First-principles data

Within RPBE, NaAu2Ag2P4 (space group P-3m1, No. 164) is found to have a N(E) within ~0.2 eV of EF of 0.399 states/eV per atom.

GeSi3O8 (space group P2/m, No. 10) (-2% biaxial strain in the (010) plane) was studied in PBE, where its theoretical Eg (direct) equals 4.224 eV.

Pt3Zn3Sn2 (space group Pmm2, No. 25) (-0.8% uniaxial strain along [100]) was studied in PBEsol, where its N(E) within ~0.2 eV of EF equals 0.346 states/eV per atom, its total energy per atom referenced to zero strain equals 0.150 meV atom⁻¹ and its axial stress under uniaxial loading (tensile positive) equals -0.458 GPa.

Within PBE, HfZr (space group R-3m) is found to have a C13 of 57.68 GPa, a C33 of 173.4 GPa, a C44 of 33.33 GPa, a ν_VRH of 0.323, a polycrystalline longitudinal sound velocity of 3.892 km s⁻¹ and an aggregate shear-wave velocity VS of 1.990 km s⁻¹.

NaYZr2O6 (space group P4/mmm) (at 4 GPa) was studied in PBEsol, where its theoretical Eg (direct) equals 3.000 eV.

T-La2CuO4 (space group I4/mmm) (+2% uniaxial strain along [001], other dimensions held) was studied in r2SCAN, where its N(E) within ~0.2 eV of EF equals 0.139 states/eV per atom, its total energy per atom referenced to zero strain equals 4.148 meV atom⁻¹ and its axial stress under uniaxial loading (tensile positive) equals 5.208 GPa.

Within PBEsol, La2S2Te (space group I4/mmm) (at 6 GPa) is found to have a hole conductivity effective mass (directional harmonic mean) of 0.303 m_e.

Within PET-OMat-S (machine-learned potential), GaBNSb (space group P3m1) (+5.4% shear strain between [11-20] and [1-100]) is found to have a total energy per atom referenced to zero strain of 8.261 meV atom⁻¹ and a shear stress of 3.172 GPa.

wurtzite AlN was studied in MACE-MPA-0 (machine-learned potential), where its C44 equals 101.4 GPa, its ν_VRH equals 0.246, its empirical Vickers hardness estimate equals 16.22 GPa, its polycrystalline longitudinal sound velocity equals 10.00 km s⁻¹, its aggregate shear-wave velocity VS equals 5.805 km s⁻¹ and its Debye temperature (elastic) equals 870.9 K. As measured, it has a C44 of 118 GPa, a Poisson's ratio of 0.24 (ceramic), a microindentation hardness of 12 GPa (hexagonal), a longitudinal speed of sound of 10.4 km/s, a transverse speed of sound of 6.4 km/s (from the single-crystal elastic constants) and a Debye temperature of 1150 K (298 K).

Within AM05, K2BiNbS6 (space group P4/m, No. 83) (at 6 GPa) (remark: doubtful) is found to have a N(E) within ~0.2 eV of EF of 0.124 states/eV per atom.

Within rSCAN, TiHfCN (space group R3m, No. 160) is found to have a N(E) within ~0.2 eV of EF of 0.297 states/eV per atom and an average band velocity magnitude at EF of 6.693 10⁵ m/s.

Within MACE-MPA-0 (machine-learned potential), TaW2N3 (space group P-62c, No. 190) (+2.4% biaxial strain in the (0001) plane, other dimensions held) is found to have a total energy per atom referenced to zero strain of 31.97 meV atom⁻¹ and an average in-plane normal stress (+ tensile, − compressive) of 18.39 GPa.

Pb2BiTaO6 (space group Pmm2) was studied in HSE06@PBE, where its theoretical Eg (direct) equals 2.601 eV.

Within r2SCAN, KMgCrF6 (space group Imma, No. 74) is found to have a theoretical gap between occupied and unoccupied bands at the sampled k-points (may overestimate the band gap, reported as 0 below 0.1 eV) of 2.60 eV.

NaMnH3 (space group Pm-3m, No. 221) (-1.5% biaxial strain in the (111) plane) was studied in PBEsol (remark: not the ground state), where its magnetic moment equals 0.0 μB per atom.

PtAuNi2Si2 (space group P3m1, No. 156) was studied in revPBE, where its N(E) within ~0.2 eV of EF equals 0.357 states/eV per atom.

Within r2SCAN+rVV10, CdI2-type MgI2 (+0.8% biaxial strain in the (0001) plane) is found to have a volume per atom of 35 Å^3/atom. Experiment gives unstrained MgI2 (P-3m1) a volume of 34.18 Å³/atom (150 K, diffraction).

Within PBEsol+D3(BJ), SnGe2SiO8 (space group Pmmm) (remark: doubtful: it includes the strain energy of another functional's geometry) is found to have an energy relative to the Imm2 ordering of 11.35 meV atom⁻¹.

Within PBEsol, W3MoO12 (space group R-3, No. 148) is found to have a volume per atom of 14 Å^3/atom.

CaIrS2O (space group Cmcm) (at 10 GPa) was studied in PBEsol, where its volume per atom equals 14 Å^3/atom.

Within r2SCAN, HfSnGe2O8 (space group I-4) is found to have a theoretical E_gap of 3.1 eV.

Within rVV10, Ga2Se2Te (space group R-3m) is found to have a N(E) within ~0.2 eV of EF of 0.322 states/eV per atom, a shear modulus (VRH average) of 9.66 GPa, a Hill-averaged Young's modulus of 26.73 GPa, a C11 of 88.08 GPa, a C12 of 41.08 GPa and a C13 of 21.98 GPa.

vacancy-ordered double perovskite Rb2SnBr6 (space group Fm-3m) (-2.25% biaxial strain in the (001) plane) was studied in AM05, where its theoretical Eg (direct) equals 1.079 eV.

Within rSCAN, LiCaHSiO4 (space group P21) is found to have a hole conductivity effective mass (directional harmonic mean) of 1.614 m_e.

NiGeAs (space group F-43m, No. 216) was studied in SevenNet-0 (machine-learned potential), where its shear modulus (VRH average) equals 16.09 GPa, its Hill-averaged Young's modulus equals 46.09 GPa, its C11 equals 148.5 GPa, its C12 equals 97.00 GPa, its C44 equals 11.62 GPa and its ν_VRH equals 0.433.

Li2MgSi2O6 (space group R-3, No. 148) was studied in HSE06@PBE, where its theoretical E_gap equals 5.3 eV.

Within HSE06, K2OsCl3Br3 (space group Fmm2) is found to have a magnetic moment of 0.2 μB per atom.

Within r2SCAN+D4, wurtzite MgO (+5.4% shear strain between [1-100] and [0001]) is found to have an electron band mass of 0.36 m_e.

Within SevenNet-0 (machine-learned potential), Ni4In7Sb (space group R3m) is found to have a heat of formation of -0.2 eV/atom.

cubic SrNbO3 was studied in PBE (remark: doubtful), where its N(E) within ~0.2 eV of EF equals 0.252 states/eV per atom.

Ge4S2SeTe (space group Pm, No. 6) (+2% biaxial strain in the (001) plane) was studied in rev-vdW-DF2, where its unit cell dimension b equals 3.926 Å, its cell parameter along the c axis equals 10.87 Å, its theoretical density equals 4.783 g cm⁻³, its mean NN distance equals 2.501 Å, its minimum distance from Te to its nearest neighbors equals 2.743 Å and its distance from tellurium to the furthest atom in its first coordination sphere equals 3.395 Å.

In2GaAsN4 (space group I-4) was studied in PBEsol, where its theoretical density equals 6.226 g cm⁻³, its mean NN distance equals 2.039 Å, its a-axis lattice constant equals 4.861 Å, its cell parameter along the c axis equals 9.713 Å and its mean bond length between the As site and its 4 nearest neighbours equals 2.119 Å.